Computed values

According to DFT-r2SCAN, tetragonal MoSiC₂ in P4̄m2, no. 115 has a mean atomic volume of 11.7 A^3/atom.

According to DFT-PBEsol, Sn2CdZnO4 in Pm (remark: doubtful: it includes the strain energy of another functional's geometry) has a formation energy of -1.17 eV/atom.

At the AM05+U level, spinel cobalt orthosilicate ((001) biaxial strain, ε = +3%) (remark: doubtful: the average over energy may be far from the value at the Fermi level itself, and can even change the other way) shows an average DOS within approximately ±0.4 eV of the Fermi level of 0.399 states/eV per atom.

As measured, unstrained CoSi2 (Fm-3m) has a volume of 12.87 Å³/atom (diffraction). At the GFN1-xTB (tight binding) level, fluorite-type CoSi2 in Fm-3m (-0.8% biaxial strain in the (001) plane) shows a mean atomic volume of 13.6 A^3/atom.

According to HSE06@PBE, rhombohedral MgSrOS in R3m, no. 160 (4 GPa) has a computed energy gap of 3.44 eV.

At the DFT-PBEsol level, orthorhombic Pt₇Si₄ in Imm2, no. 44 (4 GPa) shows a d_max from Si to its first coordination shell of 3.071 Å and a volumetric strain of -1.691 %.

According to DFT-PBEsol, monoclinic FeNa₄O₃ in Cc, no. 9 (ε = +2% along [001], all other strain components zero) has a total magnetic moment per atom of 0.50 Bohr magnetons per atom.

According to DFT-PBEsol, NbCr4MoC6 in P-6m2 has an average DOS within approximately ±0.4 eV of the Fermi level of 0.410 states/eV per atom.

According to DFT-PBEsol, an ultrathin sheet of aluminum phosphide has a CBM depth below vacuum of 3.30 eV.

According to PET-MAD-S 1.6 (machine-learned potential), orthorhombic Re₂YSiC in Cmcm, no. 63 (sheared by +3% between the [001] and [010] axes) has an elastic strain energy of 3.608 meV/atom and a τ of 2.484 GPa.

According to DFT-PBEsol, Pt6GeSi2 in P-62m (-2% uniaxial strain along [11-20]) has a lattice parameter a of 6.624 Å, a unit-cell parameter c of 3.533 Å, a density of 16.30 g/cc, an average nearest-neighbour interatomic distance of 2.429 Å, a d_min(Pt–first shell) of 2.352 Å and a d_max from Pt to its first coordination shell of 2.889 Å.

According to PBE+U, V7FeAg4O16 in Pm has a largest atomic spin magnetic moment of 4.270 μ_B.